First-principles data

tetragonal LaOBr [P4/nmm] by evGW0@PBEsol → computed band gap 7.38 eV [observed: band gap = 5.35 eV (powder, diffuse reflectance)]